{"formula": "PrAg5Al7", "sg": "#44", "xc": "DFT (r2SCAN)", "volume [Å³ per atom]": 18}
{"formula": "DyCr2Si2C", "sg": "#123", "xc": "DFT-PBEsol", "volume [Å³ per atom]": 13}
{"formula": "Ca2IrGe2", "sg": "C2/m", "xc": "DFT (r2SCAN)", "volume [Å³ per atom]": 21}
{"formula": "PbSiF6", "sg": "R-3m", "xc": "DFT (r2SCAN)", "volume [Å³ per atom]": 12}
{"formula": "γ-dicalcium silicate", "sg": "#62", "xc": "DFT (r2SCAN)", "volume [Å³ per atom]": 14, "experiment": "volume 13.81 Å³/atom (diffraction)"}
{"formula": "Ti2Ta3B6", "sg": "Cmmm", "xc": "DFT (r2SCAN)", "volume [Å³ per atom]": 10}
{"formula": "NaBeP", "sg": "#194", "xc": "DFT (r2SCAN)", "volume [Å³ per atom]": 17}
{"formula": "Cd3TeSe2", "sg": "Cc", "xc": "r²SCAN+rVV10", "volume [Å³ per atom]": 30}
{"formula": "BaNi2Cu3", "sg": "#63", "xc": "DFT (r2SCAN)", "volume [Å³ per atom]": 16}
{"formula": "oldhamite (calcium sulfide)", "xc": "r²SCAN+rVV10", "volume [Å³ per atom]": 23, "experiment": "volume 23.03 Å³/atom (diffraction)"}
{"formula": "Mn3FeGe4", "sg": "#146", "xc": "DFT (r2SCAN)", "volume [Å³ per atom]": 14}
{"formula": "LaBi3Te6", "sg": "P21/m", "xc": "r²SCAN+rVV10", "volume [Å³ per atom]": 36}
{"formula": "HoMoB4", "sg": "#55", "xc": "DFT (r2SCAN)", "volume [Å³ per atom]": 10}
{"formula": "RbAgHfTe3", "sg": "#11", "xc": "r²SCAN+rVV10", "volume [Å³ per atom]": 32, "experiment": "volume 31.51 Å³/atom (diffraction)"}
{"formula": "RhZn3", "sg": "#139", "xc": "DFT (r2SCAN)", "volume [Å³ per atom]": 13}
{"formula": "AgSnF6", "sg": "#2", "xc": "DFT (r2SCAN)", "volume [Å³ per atom]": 15, "experiment": "volume 14.73 Å³/atom (diffraction)"}
{"formula": "α-BaHf(PO4)2", "xc": "r²SCAN0", "volume [Å³ per atom]": 15}
{"formula": "Zr3In", "sg": "Pm-3m", "xc": "DFT (r2SCAN)", "volume [Å³ per atom]": 22, "experiment": "volume 22.18 Å³/atom (diffraction)"}
{"formula": "Ho4PtGa12", "sg": "#229", "xc": "DFT (r2SCAN)", "volume [Å³ per atom]": 18}
{"formula": "Tb3Se4", "sg": "#220", "xc": "DFT (r2SCAN)", "volume [Å³ per atom]": 24, "experiment": "volume 23.60 Å³/atom (diffraction)"}
{"formula": "ZrNiSi2", "sg": "#63", "xc": "DFT (r2SCAN)", "volume [Å³ per atom]": 15}
{"formula": "Si2Se", "sg": "#74", "xc": "DFT (r2SCAN)", "volume [Å³ per atom]": 25}
{"formula": "AgFe2GaTe4", "sg": "#121", "xc": "r²SCAN+rVV10", "volume [Å³ per atom]": 29}
{"formula": "cubic strontium ferrate(IV)", "xc": "DFT (r2SCAN)", "volume [Å³ per atom]": 11}